formula, symmetry, case, functional, remark, result, observed
Fe4CoRh, F-43m, -, PBEsol+SOC, -, magnetic moment per atom 1.84 μB per atom, -
L12 TiAl3, Pm-3m, -, GW (G₀W₀@PBE), -, DOS near E_F (about ±0.2 eV) 0.620 states/eV per atom; mean Fermi velocity ⟨v_F⟩ 5.253 10⁵ m/s, -
HgInAs, C2/m, +2.4% uniaxial strain along [001], PBEsol, doubtful, strain energy 2.453 meV atom⁻¹, -
Pb2HgZn2Te5, #160, lattice fixed to that of Cd2HgZn2Te5, PBEsol, -, calculated band gap 0.00 eV, -
Sn4ZnSe2Te3, #160, -, HSE06, -, calculated band gap 0.39 eV, -
TiTa2Mo, Immm, -, PBEsol, -, transverse wave speed c_T in a polycrystalline solid 2.399 km s⁻¹; Debye temperature Θ_D from the average sound velocity 313.6 K, -
CoPO, #198, -, PBEsol, -, static dielectric constant ε_0 22.4, -
SnMo2S5Te, #156, -, rev-vdW-DF2, without LO-TO splitting, maximum zone-center phonon frequency (no LO-TO splitting) 420 cm-1, -
Sc2PtAl4Si2, #139, -, OFR2, -, DOS near E_F (about ±0.2 eV) 0.404 states/eV per atom, -
PtNi3S6, #155, -, HSE03, -, calculated band gap 0.00 eV, -
Pd3WSe5, #146, -, HSE06, -, calculated band gap 0.00 eV, -
In4NAs3, #25, -0.75% isotropic strain within the (001) plane, vdW-DF3-opt2, -, DOS near E_F (about ±0.2 eV) 0.054 states/eV per atom, -
CoGaGe, P4/nmm, "+2.4% biaxial strain in the (001) plane, other dimensions held", PBEsol, doubtful, strain energy 13.31 meV atom⁻¹, -
BaAu2, #191, -, PET-OMat-S (machine-learned potential), -, volume 29.4 Å^3/atom, volume 27.44 Å³/atom (diffraction)
BaPbRhGe2, #107, -, r²SCAN+rVV10, -, volume 23.5 Å^3/atom, -
AlB2-type TaB2, P6/mmm, -1% uniaxial strain along [0001], PET-OMat-S (machine-learned potential), -, volume 9.2 Å^3/atom, unstrained TaB2 (P6/mmm): volume 8.90 Å³/atom (diffraction)
LaNi2O4, #88, -, r²SCAN, -, DOS near E_F (about ±0.4 eV) 0.411 states/eV per atom; spin polarization near E_F -60.47 %; G_H 48.47 GPa; aggregate Young's modulus Y (VRH) 132.7 GPa; C11 220.8 GPa; C12 116.8 GPa, -
MoTeSe, Pmn21, -, PBEsol, -, formation enthalpy -0.26 eV per atom, -
Ta4InC2As, #187, -, r²SCAN+SOC, -, formation enthalpy -0.58 eV per atom, -
Mg2Al2S2Se3, #164, -, r²SCAN+D3(BJ), -, m_h* (harmonic average over directions) 0.584 m₀, -
Y2C3N6, C2/m, +2% uniaxial strain along [010], PBEsol, doubtful, m_h* (harmonic average over directions) 1.482 m₀, -
cubic perovskite KMnCl3, -, external pressure of 4 GPa, r²SCAN, -, magnetic moment per atom 0.00 μB per atom, -
Au6Sn5, #15, "under biaxial strain of +1.5% in the (001) plane, other dimensions fixed", r²SCAN, -, calculated band gap 0.00 eV, -
NpCl3, #176, "ε_[0001] = +1.5%, uniaxial", PBEsol, -, avg. transverse strain ε_T -0.615 %, -
MgGa2GeN4, #25, -, AK13, -, calculated minimum direct band gap 1.819 eV, -
Hg7S2Te5, #160, external pressure of 2 GPa, Stillinger-Weber (force field), -, volume 29.7 Å^3/atom, -
Zr3PtS8, #164, -, r²SCAN+D3(BJ), doubtful, cell length c 22.66 angstrom, -
ZrScCu, #129, lattice fixed to that of ZrTiCu, r²SCAN, -, ⟨d_NN⟩ 2.705 angstrom; average Sc-site bond length (8 nearest neighbors) 2.878 angstrom, -
Ge2Sb2Se5, #8, "ε_[100] = +1.5%, uniaxial", HSE06, "doubtful: the cells may differ in a second way, such as a distortion that only some of them made, so their differences needn't come from the stated change", calculated minimum direct band gap 0.351 eV, -
NbW8, I4/mmm, -1.5% biaxial strain in the (001) plane, GFN1-xTB (tight binding), -, strain energy 9.609 meV atom⁻¹; mean biaxial stress (tension positive) -6.307 GPa, -
Zr4LiC2Bi, #187, -, r²SCAN, -, formation enthalpy -0.60 eV per atom, -
ordered P2Se2.75S0.25, #1, -, r²SCANh, -, calculated band gap 2.56 eV, -